DFT results

compound	space group	case	theory	remark	result	experimental value
Pd2AuAg	C2/m	-	vdW-DF-cx	-	density of states at the Fermi level 0.534 states/eV per atom; mean Fermi velocity 5.523 10⁵ m/s; shear modulus (Hill average) 51.76 GPa; Young's modulus (Hill average) 140.5 GPa; Poisson's ratio (Hill average) 0.357; longitudinal speed of sound in a polycrystal 4.138 km/s	-
W4S5Se3	P3m1	-	GFN1-xTB (tight binding)	-	volume 17.7 Å³/atom	-
GaCsS2-mC16	C2/c, no. 15	+1% uniaxial strain along [010]	DFT-PBE	-	energy relative to the unstrained cell 0.066 meV/atom; uniaxial stress, positive in tension 0.145 GPa	-
NbTaO5	Pmmm, no. 47	-	hybrid DFT (HSE06)	doubtful: the cells may differ in a second way, such as a distortion that only some of them made, so their differences needn't come from the stated change	calculated band gap 2.91 eV	-
Ge4Si5C5	Cm	-	DFT-PBEsol	-	calculated band gap 0.00 eV	-
zinc aluminate spinel	Fd-3m, no. 227	+2.4% biaxial strain in the (001) plane, other dimensions held	DFT (r2SCAN)	-	energy relative to the unstrained cell 14.80 meV/atom; mean in-plane stress, positive in tension 10.26 GPa	-
MoWS3Te	P21/m, no. 11	-	r2SCAN+rVV10	-	calculated smallest direct gap 1.324 eV	-
KAu3S2	C2/m	-	DFT (r2SCAN)	-	lattice constant a 18.19 Å; lattice constant b 4.417 Å; lattice constant c 8.708 Å; density 7.290 g/cm³; mean distance to the nearest neighbour 2.467 Å; β of the conventional cell 115.3 °	-
4H-silicon carbide	-	at 2 GPa	DFT-PBEsol	-	lattice constant a 3.069 Å; lattice constant c 10.04 Å; density 3.252 g/cm³; mean distance to the nearest neighbour 1.879 Å; shortest distance from C to its first shell of neighbours 1.878 Å; longest distance from C to its first shell of neighbours 1.889 Å	SiC (4-layer polytype, P63mc) at ambient pressure: density = 3.2 g/cm³ (ceramic, sintered, mixed 4H/6H, powder with 1.69 wt% O); SiC (4H, P63mc) at ambient pressure: a = 3.081, c = 10.085 Å
B2 RuAl	Pm-3m	-	DFT-PBEsol	-	volume 13.2 Å³/atom	volume = 13.39 Å³/atom (diffraction)
AgRbO	I4/mmm, no. 139	-	DFT-PBEsol	-	electron effective mass 0.50 m_e	-
Y2GeO5	C2/c	-1.2% biaxial strain in the (100) plane	DFT-PBEsol	-	longest distance from Y to its first shell of neighbours 2.539 Å; strain normal to the (100) plane 0.662 %	-
GeSi7	Cm	+1.2% biaxial strain in the (001) plane	DFT-PBEsol	-	lattice constant a 12.98 Å; lattice constant b 3.916 Å; lattice constant c 6.653 Å; density 2.690 g/cm³; mean distance to the nearest neighbour 2.369 Å; shortest distance from Ge to its first shell of neighbours 2.404 Å	-
Sr2OI2	Cmmm	-	hybrid DFT (HSE06)	-	calculated band gap 3.46 eV	-
Hf3Mo2CrN6	P3m1	-	DFT (r2SCAN)	not the ground state; doubtful: it includes the strain energy of another functional's geometry	formation energy -0.96 eV/atom	-
Mn2CaO3	Cmmm, no. 65	-	DFT-PBE	-	magnetic moment 1.16 μB/atom	-
MoW2TaS8	Pmm2, no. 25	-3% uniaxial strain along [100]	DFT (LDA)	-	volume 16.7 Å³/atom	-
Sn3Ge3N8	R-3m, no. 166	-	DFT-PBE	without LO-TO splitting	highest zone-center phonon 721 cm-1	-
Hf6S10TeSe	-	free-standing 2D crystal, +1% biaxial strain in its plane	DFT-PBE	-	mean distance to the nearest neighbour 2.579 Å; height between the outermost atoms 3.372 Å; shortest distance from Te to its first shell of neighbours 2.910 Å; longest distance from Te to its first shell of neighbours 2.924 Å	-
Ga2La4N5	C2/m, no. 12	-	DFT-PBEsol	-	density 6.730 g/cm³; mean distance to the nearest neighbour 2.082 Å; lattice constant a 13.69 Å; lattice constant b 3.619 Å; lattice constant c 9.904 Å; β of the conventional cell 129.7 °	-
AlB2N3	Cm, no. 8	+2.4% biaxial strain in the (001) plane	rev-vdW-DF2	-	volume 9.2 Å³/atom	-
CdAs2 (cadmium diarsenide)	I4122, no. 98	+2% biaxial strain in the (001) plane	PBEsol+D3(BJ)	-	energy relative to the unstrained cell 3.461 meV/atom; mean in-plane stress, positive in tension 1.231 GPa	-
RhO2	Fm-3m	-	DFT (r2SCAN)	doubtful: it includes the strain energy of another functional's geometry	formation energy -0.66 eV/atom	RhO2 (P42/mnm): formation enthalpy = -245 kJ/mol (extrapolated from measurements at 850 to 1,050 K, at 298 K, from a solid-state electrochemical cell's emf)
WTe2 (tungsten ditelluride)	-	free-standing 2D crystal	HSE06@PBE	-	calculated band gap 1.67 eV	-